DFT results

We ran DFT-PBEsol on YTaO4 [#115] (under 3 GPa) and found that its computed band gap is 2.28 eV. Measurements on YTaO4 (phase not stated) at ambient pressure find an optical gap of 5.0 eV (luminescence excitation spectrum). When BiSbO4 [#65] is calculated with GLLB-SC, the computed band gap is 2.01 eV. When BaCd2Sb2 [#164] is calculated with PBE+D3(BJ), the computed band gap is 0.00 eV. We ran HSE06@PBE on Sn3GeO8 [#12] (ε_biax = +1.5% in the (001) plane) and found that its computed band gap is 2.50 eV. When BaAl2ZrO6 [#123] (under 5 GPa) is calculated with DFT-PBE, the computed band gap is 1.76 eV. We ran DFT-PBEsol on Co9Cu5 [#156] (ε_biax = -0.8% in the (0001) plane) and found that its computed band gap is 0.00 eV. We ran HSE06@PBE on MgZnO2 [#166] (+2% strain applied along the [1-100] axis) and found that its computed band gap is 4.34 eV. Measurements on Mg0.5Zn0.5O (alloy) find a band gap of 4.5 eV (film). We ran AM05 on Mg3Al2SnO8 [#8] and found that its computed band gap is 2.92 eV. When BiSbTe3 [#156] (under 1 GPa) is calculated with HSE06@PBE, the computed band gap is 0.42 eV. We ran DFT-PBEsol on Zr2TaCo3 [#8] (in the unit cell of Ti2TaCo3) and found that its computed band gap is 0.00 eV. When cubic BAs [#216] is calculated with GW (G0W0 from PBE), the computed band gap is 1.77 eV. Measurements on it find a band gap of 1.82 eV (cubic (zinc blende), single crystal, 300 K, UV-visible absorption). When In2SeS [#164] is calculated with r2SCAN+D3(BJ), the computed band gap is 0.96 eV. We ran DFT-PBE on ZrCrS2 [Pmm2] (on the lattice of ZrWS2) and found that its computed band gap is 0.00 eV. When Pb2STe [#129] (under 4.5 GPa) is calculated with DFT (r2SCAN), the computed band gap is 0.30 eV. When SnSi5Ge6 [P-4m2] is calculated with HSE06@PBE, the computed band gap is 0.83 eV. When GaAl3 [#12] (ε_biax = +3% in the (001) plane) is calculated with DFT-PBE, the computed band gap is 0.00 eV. We ran HSE06@PBE on GaAlSb2 [#160] and found that its computed band gap is 0.62 eV. When 2H-WSe2 is calculated with vdW-DF-cx, the computed band gap is 0.92 eV. Measurements on it find a band gap of 1.2 eV (indirect). When ZrTa3Si4 [Pmm2] is calculated with rSCAN, the computed band gap is 0.00 eV. We ran HSE06@PBE on Zr2HfO6 [#139] and found that its computed band gap is 5.41 eV. We ran PBE0 on BaLa3As3S [#187] and found that its computed band gap is 1.94 eV. When In2Al2AsSb3 [Pmm2] is calculated with hybrid DFT (HSE06), the computed band gap is 0.98 eV. We ran PBE0 on Sc2S2Se [#119] (under 1.5 GPa) and found that its computed band gap is 1.92 eV. We ran optB86b-vdW on Al2NP [P3m1] (-0.75% biaxial strain in the (10-10) plane) and found that its computed band gap is 0.00 eV.